DFT-PBE run on Cu1 Gd2 Mn1 O6 [P21/c] finished: calculated band gap = 0.00 eV
DFT (r2SCAN) run on Eu2 H2 N1 [P-3m1] finished: calculated band gap = 0.00 eV
r²SCAN+rVV10 run on Ni1 S4 Zr2 [C2/m], non-spin-polarized finished: calculated band gap = 0.22 eV
DFT (r2SCAN) run on Au4 Ca1 Li2 [I4/mmm] finished: calculated band gap = 0.00 eV
DFT (r2SCAN) run on Nb1 Rh1 [P4/mmm] finished: calculated band gap = 0.00 eV; vs measured: band gap 0 eV (L1_0, a metal, no gap)
DFT (r2SCAN) run on Ba1 C1 Cl1 N1 S1 [P21/m] finished: calculated band gap = 4.50 eV
DFT (r2SCAN) run on Fe2 Na1 Ni3 [P6/mmm] finished: calculated band gap = 0.00 eV
hybrid DFT (HSE06) run on Cl1 I3 Pt1 [Cc] finished: calculated band gap = 1.07 eV
r²SCAN+U run on Ge1 Mn1 O5 Sr1 [C2/c] finished: calculated band gap = 1.61 eV
DFT (r2SCAN) run on Sc2CuGa3 [Pmm2] finished: calculated band gap = 0.00 eV
hybrid DFT (HSE06) run on B1 Na1 O4 Si1 [I-4] finished: calculated band gap = 7.84 eV
hybrid DFT (HSE06) run on CaPtSn2O6 [Cmmm] finished: calculated band gap = 0.91 eV
r²SCAN+U run on As1 Li1 Mn2 O6 [R3] finished: calculated band gap = 0.32 eV
r²SCAN+rVV10 run on Ba1 S2 Sn1 [P21/c] finished: calculated band gap = 1.32 eV; vs measured: band gap 2.4 eV (monoclinic)
hybrid DFT (HSE06) run on Li11P2S9Cl3 [P1] finished: calculated band gap = 3.43 eV
hybrid DFT (HSE06) run on Mg1 P4 [P21/c] finished: calculated band gap = 1.20 eV
DFT (r2SCAN) run on Fe8N7 [F-43m] finished: calculated band gap = 0.00 eV
HSE06 with spin-orbit coupling run on cubic SrSi2 finished: calculated band gap = 0.00 eV; vs measured: band gap 0.04 eV (infrared optical conductivity)
hybrid DFT (HSE06) run on Mn5O8 [C2/m] finished: calculated band gap = 2.65 eV
hybrid DFT (HSE06) run on Li6PN [R-3m] finished: calculated band gap = 1.89 eV
DFT-PBEsol run on Cu1 Ti6 Zn2 [I4/mmm] finished: calculated band gap = 0.00 eV
hybrid DFT (HSE06) run on CuMnO3 [P-1] finished: calculated band gap = 2.45 eV
hybrid DFT (HSE06) run on Ag1 B1 Se4 Tl2 [Cm] finished: calculated band gap = 1.39 eV
r²SCANh run on Li3CuS4 [I-42m] finished: calculated band gap = 2.34 eV